Simulation summary

cubic Rh₃Ti₅ (Im3̄m) was studied in r²SCAN, where its cell volume per atom equals 15 Å^3/atom.

Within LDA, B19 VPt (Pmma) is found to have a cell volume per atom of 14 Å^3/atom. Experimentally, VPt (P4/mmm) has a volume of 14.08 Å³/atom (diffraction).